Computed values

PET-OMat-S (machine-learned potential) predicts that KScIn2Br6 in R3 has a lowest optical phonon at the zone centre (negative if imaginary) of 34.47 cm⁻¹.

GGA-PBEsol gives ordered Rb0.5K1.5Po in P-4m2 (remark: doubtful) a hole mass (harmonic mean over directions) of 2.262 m_e.

r²SCAN predicts that Mg3Ca in Pm-3m (at the lattice parameters of Mg3Y) has a lowest optical phonon at the zone centre (negative if imaginary) of 157.8 cm⁻¹, an electron-phonon coupling constant λ of 0.281 and an electrons' mean free path at 300 K of 14.63 nm.

MACE-MPA-0 (machine-learned potential) predicts that SrPbS2O8 in P-3m1 has an elastic constant C44 of 19.61 GPa, a Poisson's ratio (Hill average) of 0.376, a longitudinal speed of sound in a polycrystal of 3.828 km/s, a transverse speed of sound in a polycrystal of 1.708 km/s and an elastic Debye temperature of 224.5 K.

PET-OMat-S (machine-learned potential) gives Al5N2P2Sb in R3m (+1.5% uniaxial strain along [11-20]) a volume of 17.6 Å³ per atom.

GGA-PBEsol predicts that Mg2TiSn in P4/mmm (remark: without LO-TO splitting) has a highest zone-center phonon of 296 cm⁻¹.

GGA-PBEsol gives Pt2CoIn in P4/mmm (at the lattice parameters of Pt2AuIn) (remark: without LO-TO splitting) a highest zone-center phonon of 161 cm⁻¹.

In experiments on LaSe (Fm-3m), the Debye temperature is 231 K (calorimetric, low-temperature specific heat). GGA-PBEsol predicts that rock-salt LaSe has a Poisson's ratio (Hill average) of 0.303, a longitudinal speed of sound in a polycrystal of 4.345 km/s, a transverse speed of sound in a polycrystal of 2.308 km/s and an elastic Debye temperature of 255.1 K.

r²SCAN predicts that CuSn2 in Fm-3m has a bulk modulus of 72 GPa.

GGA-PBEsol predicts that CaHgCl2 in R-3m has a hole mass (harmonic mean over directions) of 1.278 m_e, a shear modulus (Hill average) of 4.54 GPa, a Young's modulus (Hill average) of 11.55 GPa, an elastic constant C11 of 28.17 GPa and an elastic constant C12 of 6.69 GPa.

optPBE-vdW predicts that Ba2LuPO6 in Fm-3m has a calculated smallest direct gap of 4.135 eV.

TASK gives NaBTiO4 in I-4 (remark: doubtful) a hole mass (harmonic mean over directions) of 3.396 m_e.

rVV10 gives GeO in Imm2 a lowest optical phonon at the zone centre (negative if imaginary) of 119.3 cm⁻¹.

r2SCAN+D3(BJ) gives alpha-AuO2F6 (pressure: 4 GPa) a largest spin moment on one atom of 0.332 μB.

GGA-PBEsol gives ordered Ge0.25Si0.75 in I-42d (ε_[100] = +1.5%, uniaxial) an energy relative to the unstrained cell of 1.679 meV/atom and a uniaxial stress, positive in tension of 1.758 GPa.

HSE gives Mo3PtGeSi3 in P4mm (on the lattice of Ru3PtGeSi3) a calculated band gap of 0.00 eV.

GFN1-xTB (tight binding) predicts that SnSi6C in Pm (remark: without LO-TO splitting) has a highest zone-center phonon of 605 cm⁻¹.

r²SCAN predicts that ordered Pt4NiZn0.5Hg0.5 in I4/mmm has a lattice constant a of 3.937 Å, a lattice constant c of 22.85 Å, a density of 18.23 g/cm³ and a mean distance to the nearest neighbour of 2.688 Å.

LDA predicts that Ta3Mo5 in P-4m2 (remark: doubtful: it includes the strain energy of another functional's geometry) has a formation energy of -0.10 eV per atom.

GGA-PBEsol predicts that TaMo8 in I4/mmm (at 4.5 GPa) has a lowest optical phonon at the zone centre (negative if imaginary) of 130.5 cm⁻¹.

HISS+SOC predicts that BaRhO6I in P312 (+6.75% shear strain between [11-20] and [0001]) has a calculated band gap of 4.29 eV.

r²SCAN gives ordered Mn3Al0.5Ga0.5N in Fm-3m a formation energy of -0.37 eV per atom.

HSE predicts that SrMg4Sc in F-43m (ε_[110] = +2.4%, uniaxial) has a calculated band gap of 0.00 eV.

In experiments on unstrained Fe2CoSi (F-43m), the saturation moment per atom is 1.22 μB (polycrystal, 5 K, SQUID magnetometry at 5 T). r²SCAN predicts that Fe2CoSi in F-43m (at the lattice parameters of Fe2CoGe) has a magnetic moment of 1.44 μB per atom.